Calculated properties

formula  symmetry  system  functional  remark  result  expt.
PbFCl  No. 59  -2% biaxial strain in the (100) plane  DFT-PBE  -  calculated largest Eg near the Fermi energy 3.463 eV; calculated electronic gap between occupied and empty levels 3.463 eV  unstrained PbFCl (P4/nmm): band gap = 5.2 eV (single crystal, reflection spectroscopy)
(010) MgCdHgTe3 surface  No. 44  d_slab = 6.9 Å  PET-OMAD-S (machine-learned potential)  -  surface energy 0.27 J m-2  -
LaYAl2O6  No. 155  point defect Pb_Al, 1-in-8 replacement  DFT-PBEsol  -  net μ_spin per cell 0.998 μB; largest atomic spin magnetic moment 0.266 μB  -
ordered NiGe0.25Si0.75  No. 146  point defect Sb_Ge, 1-in-4 replacement  DFT-PBEsol  -  mean density of states in a window of roughly ±0.4 eV centred on EF 0.413 states/eV per atom  -
(100) KGaF4 surface  No. 119  d_slab = 14.9 Å  DFT-PBEsol  doubtful: the pseudopotential, basis or grid may have caused an error  surface energy -0.05 J m-2  -
Ga3PAsSb  Cm  (010) surface, 8.1 Å film  DFT-PBEsol  -  ionization potential 4.93 eV  -
LaYGeI2  No. 160  2D slab, 2L  DFT-HSE06  doubtful: the run may have ended in a false, metastable or unconverged electronic or spin state  E_vac − E_CBM 4.87 eV  -
PbSi2Ge3  P3m1  (11-20) surface, 8.3 Å film  DFT-PBEsol  doubtful: it includes the strain energy of another functional's geometry  surface energy 0.81 J m-2  -
Ga4TeSeS2  P3m1  neutral Ga vacancy (site 3 of 4), 32-atom cell, from the pure elements  SevenNet-l3i5+D3(BJ) (machine-learned potential)  -  energy of formation 2.73 eV  -
TiSi2  -  film with its surfaces parallel to the (001) planes, approximately 7 Å thick, with Mo on the outermost Si sites  DFT-PBEsol  -  mean distance to the closest neighbouring atom 2.552 Å; thickness between the outermost atoms 5.908 Å; shortest interatomic distance between a substituted site and the remainder of the film 2.599 Å  -
ZrGeSi4N8  No. 12  -  GFN1-xTB (tight binding)  -  cell volume per atom 9.6 Å³ per atom  -
Y2CH2  P-3m1  (11-20) surface, 3.6 Å film  revPBE  -  E_vac − E_CBM 1.48 eV  -
gamma-Ir2Zn11  -  point defect Ru_Ir, 1-in-4 replacement  DFT-PBE  doubtful  mean density of states in a window of roughly ±0.4 eV centred on EF 0.381 states/eV per atom  -
ReSTe  No. 216  point defect As_S, with 25% arsenic  DFT-PBE  -  calculated electronic gap between occupied and empty levels 0.000 eV  -
CoCuAl  F-43m  -  DFT-PBEsol  -  mean density of states in a window of roughly ±0.4 eV centred on EF 1.066 states/eV per atom; largest atomic spin magnetic moment 0.002 μB  -
CoNiCu  I4mm  (100) surface, 6.2 Å film  DFT-PBE  -  net magnetization 0.78 Bohr magnetons per atom  -
(001) bcc Fe surface  -  d_slab = 11.2 Å  DFT-PBEsol  -  net magnetization 2.38 Bohr magnetons per atom  -
(110) zinc-blende HgSe surface  No. 216  d_slab = 17.4 Å  DFT-PBEsol  -  surface energy 0.20 J m-2  -
NbMo2  No. 69  -  DFT (LDA)  -  mean density of states in a window of roughly ±0.2 eV centred on EF 0.532 states/eV per atom; mean magnitude of the group velocity on the Fermi surface 8.108 10⁵ m/s  -
PtSn4  Ccce  (001) surface, 6.5 Å film  PET-OMat-S (machine-learned potential)  -  surface energy 0.54 J m-2  -
TiCoGe  No. 189  -  DFT-PBE  -  net magnetization 0.09 Bohr magnetons per atom  -
antifluorite K2PtBr6  -  -  SevenNet-0+D3(BJ) (machine-learned potential)  -  cell volume per atom 29.2 Å³ per atom  volume = 30.80 Å³/atom (diffraction)
Mg2Cd2HgSe5  No. 5  -  DFT-r2SCAN  -  average distance d_avg from Se to the 4 nearest atoms 2.627 Å  -
In3P2As  No. 156  point defect Zn_In (next to 3 As and 1 P), 1-in-12 replacement  DFT-PBE  doubtful  unit cell dimension c 10.40 Å; change in average atomic volume -2.126 %  -
α-PtO2  P-3m1  sheet, 4 layers  rev-vdW-DF2  -  cleavage energy 0.38 J m-2  -
PtFeCo3Ni3  No. 99  -1.5% biaxial strain in the (001) plane  PW91  -  mean density of states in a window of roughly ±0.4 eV centred on EF 1.131 states/eV per atom; spin polarisation in the vicinity of the Fermi level -53.53 %; largest atomic spin magnetic moment 2.750 μB  -
rock-salt NbC  Fm-3m  (001) surface, 17.9 Å film  DFT-PBE  -  E_vac − EF 3.68 eV  NbC (Fm-3m): work function = 3.8 eV
TiSe  -  film with its surfaces parallel to the (001) planes, approximately 9 Å thick, with S on the outermost Se sites  DFT-PBE  -  E_vac − EF 3.88 eV  -
sinoite (Si2N2O)  -  point defect Ga_Si, with 8.33% gallium  DFT-PBEsol  -  unit-cell parameter a 9.015 Å; b lattice parameter 5.552 Å; unit cell dimension c 4.914 Å; average bond length at the dopant site (4 nearest neighbors) 1.867 Å; change in average atomic volume 2.469 %  -
PbCd2Zn3Se6  Cm  -  rev-vdW-DF2  doubtful: it includes the strain energy of another functional's geometry  heat of formation -0.55 eV/atom  -
(110) IrCo3 surface  No. 36  d_slab = 4.4 Å  PW91  -  mean density of states in a window of roughly ±0.2 eV centred on EF 1.315 states/eV per atom; spin polarisation in the vicinity of the Fermi level -62.42 %; largest atomic spin magnetic moment 1.923 μB  -
CoNiPtSi6  Imm2  -  DFT-r2SCAN  doubtful: it includes the strain energy of another functional's geometry  heat of formation -0.42 eV/atom  -